Computed values

HSE predicts that a substitutional Ba impurity at the Sr site in monoclinic Sr$_2$CaWO$_6$ (1 of 8 replaced) has a theoretical widest gap near the Fermi level of 4.668 eV and a theoretical gap between filled and empty levels of 4.668 eV. When undoped Sr2CaWO6 (P21/c) is measured, the band gap is 3.6 eV (powder, diffuse reflectance).
r2SCAN+D3(BJ)-ATM gives a neutral missing Rb atom (V(Rb)) in K2RbI3 (space group P-3m1) (24-atom simulation cell) a theoretical widest gap near the Fermi level of 4.631 eV and a theoretical gap between filled and empty levels of 0.000 eV.
HSE predicts that As substituting for P (site 5 of 6) in Ga3Al5P8 (space group Amm2) (1 in 16) has a theoretical widest gap near the Fermi level of 2.168 eV and a theoretical gap between filled and empty levels of 2.168 eV.
DFT-LDA gives a substitutional S impurity at the O site in anti-K2NiF4-type Ca$_4$Bi$_2$O (1 of 5 replaced) a theoretical widest gap near the Fermi level of 0.801 eV and a theoretical gap between filled and empty levels of 0.801 eV.
r2SCANh gives Te substituting for S in Ag3SbS2Se2 (space group C2) (1 in 8) (remark: doubtful) a theoretical widest gap near the Fermi level of 0.732 eV.
DD-PBE0 gives a substitutional Zn impurity at the In site in InGaSeTe (space group P6$_3$mc) (1 of 8 replaced) (remark: doubtful) a theoretical widest gap near the Fermi level of 0.622 eV, a net spin moment of the cell of 0.500 μB and a largest spin moment on one atom of 0.055 μB.
HSE predicts that CuGaSnSe$_4$ (space group I$\bar{4}$) has a theoretical widest gap near the Fermi level of 1.433 eV and a theoretical gap between filled and empty levels of 1.433 eV. Measurements on CuGaSnSe4 (tetragonal) find a band gap of 1.42 eV.
GGA-PBEsol predicts that a substitutional Pb impurity at the In site in La$_3$InO$_6$ (space group Cmc2$_1$) (1 of 4 replaced) has a theoretical widest gap near the Fermi level of 1.519 eV and a theoretical gap between filled and empty levels of 0.298 eV.
GGA-PBEsol gives a substitutional Te impurity at the Ru site in hexagonal perovskite Ba$_3$CaRu$_2$O$_9$ (1 of 4 replaced) (remark: not the ground state; doubtful: the result may have an error that comes from the set-up or the analysis) a theoretical widest gap near the Fermi level of 0.796 eV.
CAM-B3LYP gives CuBiW2O8 (space group P1) a theoretical widest gap near the Fermi level of 5.621 eV and a theoretical gap between filled and empty levels of 5.621 eV. When CuBiW2O8 (P1) is measured, the band gap is 1.8 eV (powder, UV-visible absorption).
r2SCAN0 gives a substitutional Ca impurity at the Cd site in cinnabar-type CdTe (x_Ca = 3.7%) a theoretical widest gap near the Fermi level of 1.972 eV and a theoretical gap between filled and empty levels of 1.972 eV. Experiment gives undoped CdTe (sphalerite, F-43m) a band gap of 1.5 eV (at Γ).
mBEEF predicts that BaMgH$_4$ (space group Cmcm) has a theoretical widest gap near the Fermi level of 3.148 eV and a theoretical gap between filled and empty levels of 3.148 eV.